Simulation summary

| Formula | Symmetry | System | Functional | Remark | Result | measured |
|---|---|---|---|---|---|---|
| LiMgSc8Cd2Zn4 | P2/m | - | N12 | - | DOS within ~0.4 eV of E_F 1.020 states/eV per atom | - |
| Hg2ZnSe2Te | I-4m2, No. 119 | - | SevenNet-0 (machine-learned potential) | - | average volume per atom 30 Å3/atom | - |
| Ti2Ga | Cmcm, No. 63 | shear strain of +4.5% between the [001] and [100] directions | DFT-r2SCAN | - | energy relative to the unstrained structure 9.953 meV/atom; shear stress 4.241 GPa | - |
| VNb2ZrSi4 | Pmmm, No. 47 | under an applied pressure of 12 GPa | DFT-PBEsol | - | average volume per atom 14 Å3/atom | - |
| B1 cadmium oxide | - | (001) in-plane biaxial strain of +2%, no out-of-plane cell relaxation | DFT-HSE06 | - | energy relative to the unstrained structure 9.643 meV/atom; average in-plane stress (tensile positive) 5.584 GPa | - |
| 4H-zinc sulfide | P63mc, No. 186 | biaxially strained by -0.5% in the (11-20) plane | PET-MAD-S 1.6 (machine-learned potential) | - | average volume per atom 19 Å3/atom | unstrained ZnS (4-layer polytype, P63mc): volume = 19.81 Å³/atom (diffraction) |
| Mo2FeGaN | P4/mmm, No. 123 | - | PET-OMat-S (machine-learned potential) | - | shear modulus (VRH average) 101.7 GPa; Young's modulus E in the Hill approximation 262.8 GPa; elastic modulus C11 442.3 GPa; elastic modulus C12 121.3 GPa; elastic modulus C13 117.4 GPa; elastic modulus C33 319.4 GPa | - |
| potassium bifluoride | P63/mmc, No. 194 | - | DFT-r2SCAN | - | shear modulus (VRH average) 3.88 GPa; Young's modulus E in the Hill approximation 11.07 GPa; elastic modulus C11 30.69 GPa; elastic modulus C12 18.12 GPa; elastic modulus C13 20.98 GPa | - |
| Cu2CoSn | R3m, No. 160 | under an applied pressure of 2.5 GPa | DFT-PBEsol | - | theoretical bandgap energy 0.0 eV | - |
| InGeO3 | P-31m, No. 162 | - | DFT-HSE06 | - | average volume per atom 15 Å3/atom | - |
| NiZn2Cu4 | R3m, No. 160 | - | SevenNet-0 (machine-learned potential) | - | average volume per atom 12 Å3/atom | - |
| TaNb6 | I4/mmm, No. 139 | biaxially strained by +1.6% in the (001) plane | DFT-HSE06 | doubtful | energy relative to the unstrained structure 5.818 meV/atom | - |
| ZnSbSe2I | C2/m, No. 12 | - | DFT-PBEsol | - | electron effective mass m* 0.26 m_e | - |
| Ni8CuAu3 | P-6m2, No. 187 | under an applied pressure of 3 GPa | DFT-PBEsol | - | DOS within ~0.4 eV of E_F 1.716 states/eV per atom; spin polarization near E_F -39.77 %; maximum local spin moment 0.418 μ_B | - |
| Zn2AgGaSe4 | Amm2, No. 38 | - | DFT-PBEsol | - | average volume per atom 24 Å3/atom | - |
| 1T-niobium ditelluride | - | - | optB88-vdW | - | average volume per atom 29 Å3/atom | NbTe2 (C2/m): volume = 26.20 Å³/atom (diffraction) |
| VSi4C4Sn | Cm, No. 8 | - | SevenNet-0 (machine-learned potential) | - | shear modulus (VRH average) 61.45 GPa; Young's modulus E in the Hill approximation 163.9 GPa; Voigt-Reuss-Hill Poisson ratio ν_VRH 0.334; polycrystalline P-wave velocity 7.389 km/s; S-wave velocity of the polycrystalline material 3.689 km/s; elastic-constant Debye temperature T_D 536.2 K | - |
| C16H4Cl4N4 | P-1, No. 2 | under an applied pressure of 1 GPa | HSE12s | - | theoretical E_g (direct) 2.283 eV | - |
| ordered Co3Al0.5Ga0.5 | P4/mmm, No. 123 | - | rMS-RPBEl | - | DOS within ~0.2 eV of E_F 0.741 states/eV per atom; spin polarization near E_F -53.71 %; maximum local spin moment 1.676 μ_B | - |
| Ag2Zn2AlGaSe6 | P1 | -4.5% uniaxial strain along [010] | DFT-r2SCAN | - | average volume per atom 24 Å3/atom | - |
| ordered In0.25Sc0.25Al0.5N | I-4m2, No. 119 | - | DFT-HSE06 | - | formation enthalpy -1.0 eV per atom | - |
| magnesium boron nitride | P4/mmm, No. 123 | (100) in-plane biaxial strain of +1.5%, no out-of-plane cell relaxation | DFT-HSE06 | - | min. optical phonon freq. at Γ (imag. as negative) 151.4 cm^-1 | - |
| AlCl3 | P21/c | at 8 GPa | HSE06+D3(BJ) | - | theoretical E_g (direct) 5.636 eV; hole conductivity effective mass (directional harmonic mean) 1.209 m_e | - |
| PtPd3Ni2Si3 | Amm2, No. 38 | biaxially strained by +0.75% in the (001) plane | DFT-r2SCAN | - | theoretical bandgap energy 0.0 eV | - |
| ZnMoO3 | R3c, No. 161 | - | DFT-PBEsol | - | density 6.556 g/cm³; mean nearest-neighbour (NN) spacing 1.964 Å; length of lattice vector a 5.280 Å; c 13.18 Å; mean distance d_avg of the 3 nearest atoms from the Mo site 1.999 Å | - |
| Hf2S2SeTe | Cm | Cm order with 50% unlike pairs | DFT-PBEsol | doubtful: it includes the strain energy of another functional's geometry | energy difference ΔE with respect to the Pm arrangement having 60% dissimilar-atom pairs -12.28 meV/atom | - |
| K2InBr4Cl | I4mm, No. 107 | - | DFT-r2SCAN | doubtful | hole conductivity effective mass (directional harmonic mean) 1.716 m_e | - |
| LaPtAu2 | C2/c, No. 15 | - | DFT-PBEsol | - | formation enthalpy -0.8 eV per atom | - |
| Hf4TiAl3 | Fmmm, No. 69 | biaxially strained by +4.5% in the (001) plane | r²SCAN+rVV10 | - | DOS within ~0.2 eV of E_F 0.937 states/eV per atom | - |
| Mg5Y | Cmmm, No. 65 | - | DFT-r2SCAN | - | average volume per atom 24 Å3/atom | - |
| Cs2KHfOF5 | I4mm, No. 107 | - | MS2 | doubtful | hole conductivity effective mass (directional harmonic mean) 3.952 m_e | - |
| FePt2Ni | I4/mmm, No. 139 | - | DFT-r2SCAN | - | total magnetic moment per atom 1.2 μB per atom | - |